DFT-LDA gives In3AlN4 (C2/m) an atomic volume of 11.5 Å³/atom.
PET-OMat-S (machine-learned potential) gives CuPt-ordered InGaSb2 (R3m) (+1.5% biaxial strain in the (0001) plane) a total energy per atom referenced to zero strain of 3.851 meV atom⁻¹ and an average in-plane stress (σxx + σyy)/2 (tensile > 0) of 1.192 GPa.
DFT (PBE) predicts that a sheet of SnMgO2 (on the lattice of SnCdO2) (remark: doubtful) has an ionization potential (IP) of 4.20 eV.
DFT (PBEsol) gives tungsten molybdenum carbide (WMo₄C₅) (Amm2, No. 38) a maximum first-shell W–neighbour separation r_max of 2.179 Å.
SevenNet-l3i5 (machine-learned potential) gives Ca₆MgTl intermetallic (R-3m, No. 166) an E_f of -0.09 eV per atom.
r²SCAN+D3(BJ) predicts that orthorhombic tungsten ditelluride ((001)-plane biaxial strain: -3.6%) has a maximum first-shell Te–neighbour separation r_max of 2.785 Å and a (001) out-of-plane strain of 2.897 %.
MACE-MPA-0 (machine-learned potential) predicts that Ga₆N₅P (Cm, No. 8) has a lowest zone-centre optic mode frequency (negative when imaginary) of 93.93 cm^-1.
SCAN predicts that InGaSe2 (P4/mmm) has an E_f of -0.39 eV per atom.
DFT (PBEsol) predicts that Ga3P2As (Cc) (-1% biaxial strain in the (001) plane) has an atomic volume of 20.6 Å³/atom.
DFT (PBE) gives FeCoPdCu intermetallic (Pmmm, No. 47) ((001)-plane biaxial strain: +1.5%) a theoretical VBM–CBM gap of 0.00 eV.
Experiment gives unstrained SiC (R3m) a volume of 10.35 Å³/atom (diffraction). DFT-LDA gives 4H-silicon carbide ((11-20)-plane biaxial strain: +1%) an atomic volume of 10.4 Å³/atom.
PET-MAD-S 1.6 (machine-learned potential) gives TiMoN (I41md) (+2.4% uniaxial strain along [100]) a total energy per atom referenced to zero strain of 6.892 meV atom⁻¹ and a longitudinal stress in uniaxial tension (+) or compression (−) of 7.602 GPa.
DFT (r2SCAN) gives potassium cadmium antimonide (KCdSb) (P4/nmm, No. 129) (remark: doubtful) a lowest zone-centre optic mode frequency (negative when imaginary) of 26.60 cm^-1.
DFT (r2SCAN) predicts that GaPb (P63/mmc) has a density of states within about 0.2 eV of the Fermi energy of 0.422 states/eV per atom and an average Fermi velocity of 10.47 10⁵ m/s.
When unstrained BaSb2O6 (PbSb2O6 type, P-31m) is measured, a = 5.3, c = 5.75 Å. DFT (PBE) gives BaSb2O6 (P-31m) (+1.2% biaxial strain in the (0001) plane) an a-axis lattice constant of 5.455 Å, a c-axis lattice parameter of 5.781 Å, a crystallographic density Dx of 5.315 g cm⁻³, a mean nearest-neighbour (NN) spacing of 2.115 Å, a minimum first-shell coordination distance d_min of Ba of 2.746 Å and a maximum first-shell Ba–neighbour separation r_max of 2.746 Å.
PBE+D3(BJ) gives VTaSe4 (P-6m2) (-1% biaxial strain in the (0001) plane) a theoretical VBM–CBM gap of 0.00 eV.
PET-OMAD-S (machine-learned potential) gives Hg₄CdSeTe₄ (R3m, No. 160) an E_f of -0.19 eV per atom.
Experimentally, LiBF4 (P3121) has a volume of 12.67 Å³/atom (200 K, diffraction). DFT (PBE) gives LiBF₄ (lithium tetrafluoroborate) (P-43m, No. 215) an atomic volume of 10.4 Å³/atom.
As measured, PtFe (P4/mmm) has a volume of 13.80 Å³/atom (diffraction). DFT (PBEsol) predicts that PtFe intermetallic (R-3m, No. 166) has an atomic volume of 13.6 Å³/atom.
vdW-DF predicts that Cu₄CoPtNi₂ intermetallic (P4/mmm, No. 123) has a total magnetic moment per atom of 0.30 μ_B/atom.
Measurements on TiSi2 (Fddd) find a volume of 14.14 Å³/atom (diffraction). AM05 predicts that TiSi₂ (titanium disilicide) (Fm-3m, No. 225) has an atomic volume of 16.8 Å³/atom.
PBE+U gives tin titanium oxide (SnTiO₃) (Pm-3m, No. 221) (lattice fixed to that of SnZrO₃) an isotropic shear modulus μ (Hill approximation) of 51.35 GPa, an E_Hill of 127.3 GPa, a second-order elastic constant C11 of 125.4 GPa, a second-order elastic constant C12 of 59.69 GPa and a second-order elastic constant C44 of 69.29 GPa.
DFT (PBEsol) gives ScAlN2 (P3m1) (at 20 GPa) (remark: without LO-TO splitting) a highest optical phonon frequency at Γ of 757 cm^-1.
DFT (PBE) gives Au₅HgSbO₆ (P-31c, No. 163) (remark: doubtful) an E_f of -0.29 eV per atom.